Compound & Symmetry & System & Theory & Result & lab value \\
\hline
Fe2GeSi & P21, No. 4 & - & r2SCAN & density of electronic states g(E) within roughly 0.2 eV on either side of the Fermi level 0.768 states/eV per atom; electron spin polarization in an energy window around EF -49.53 %; maximum spin magnetic moment on a single atom 1.577 μB & - \\
As2BaCoCu (100) & I-4m2, No. 119 & 4.1 Å film & PBE & magnetic moment per atom 0.03 μ_B/atom & - \\
MoS2Se2W & P3m1, No. 156 & neutral Se-on-W antisite defect (SeW) (next to 6 S), 36-atom cell & PBE & total spin moment per cell 0.000 μB; maximum spin magnetic moment on a single atom 0.000 μB & - \\
AgP2Se6V & C2, No. 5 & - & PBE+D3(BJ) & lattice constant a 6.297 Å; lattice parameter b 10.98 Å; cell length c 6.807 Å; density ρ 5.132 g/cc; mean NN distance 2.311 Å; lattice angle β of the conventional cell 107.3 deg & a = 6.34, b = 11.02, c = 6.982 Å (on the paper's own axes) \\
Al3AsGa2Sb4 (11-20) & R3m, No. 160 & 6.5 Å film & PBE & mean NN distance 2.623 Å; slab thickness between the outermost nuclei 4.971 Å; shortest interatomic contact 2.447 Å & - \\
Al8Co3 & C2/m, No. 12 & - & SevenNet-0 (machine-learned potential) & Voigt–Reuss–Hill shear modulus 28.35 GPa; E_VRH 79.06 GPa; νH 0.395; polycrystalline longitudinal sound velocity 6.059 km/s; isotropic aggregate VS 2.529 km/s; Debye temperature from elastic wave velocities 358.8 K & - \\
MoSe4W & Cm, No. 8 & 2D sheet, 1 layer & PBE+D3(BJ) & mean NN distance 2.532 Å; thickness between the outermost atoms 3.362 Å; lattice constant a 3.282 Å; lattice parameter b 5.687 Å & - \\
MgO2Zn & R3m, No. 160 & neutral native O interstitial (O_i), 28-atom cell & PBEsol & maximum host-atom displacement Δr_max 0.741 Å & - \\